Calculations on Ge<sub>5</sub>Si<sub>2</sub>C [P3m1] (under uniaxial strain of +1.5% in the [11-20] direction) with MACE-MPA-0 (machine-learned potential) yield a volume per atom of 20.0 A^3/atom.
Calculations on TiSn<sub>3</sub>S<sub>8</sub> [R-3m] with SevenNet-0 (machine-learned potential) yield a volume per atom of 23.4 A^3/atom.
Calculations on Se [P3<sub>2</sub>21] with MACE-MPA-0+D3(BJ) (machine-learned potential) yield a volume per atom of 29.7 A^3/atom. Measurements on Se (P21/c) find a volume of 30.28 Å³/atom (diffraction).
Calculations on Pb2SnSe3 [I4/mmm] (at 1 GPa) with MACE-MPA-0 (machine-learned potential) yield a volume per atom of 28.8 A^3/atom.
With AM05, we obtain for Ba<sub>2</sub>LaNbO<sub>6</sub> [C2/m] a volume per atom of 16.1 A^3/atom. Experiment gives Ba2LaNbO6 (C2/m) a volume of 15.61 Å³/atom (300 K, diffraction).
With MACE-MPA-0+D3(BJ) (machine-learned potential), we obtain for GeC [P6<sub>3</sub>/mmc] (external pressure of 1 GPa) a volume per atom of 14.9 A^3/atom.
With PBEsol+D3(BJ), we obtain for InAlP<sub>2</sub> [P-4m2] a volume per atom of 22.2 A^3/atom.
With SevenNet-l3i5 (machine-learned potential), we obtain for Sc<sub>3</sub>AlN<sub>4</sub> [Cmmm] a volume per atom of 10.9 A^3/atom.
Calculations on FeCoPtNi [Pmmm] with MACE-MPA-0 (machine-learned potential) yield a volume per atom of 12.6 A^3/atom.
Calculations on PdAu [R-3m] ((10-10)-plane biaxial strain: -1.5%) with r²SCAN+rVV10 yield a volume per atom of 15.9 A^3/atom.
Calculations on monoclinic HfO<sub>2</sub> [P2<sub>1</sub>/c] ((001)-plane biaxial strain: -1.5%) with PBE yield a volume per atom of 11.5 A^3/atom. In the lab, unstrained HfO2 (P21/c) shows a volume of 11.53 Å³/atom (diffraction).
With PBEsol, we obtain for TlTi<sub>5</sub>S<sub>8</sub> [C2/m] ((001)-plane biaxial strain: +1.2%) a volume per atom of 18.1 A^3/atom.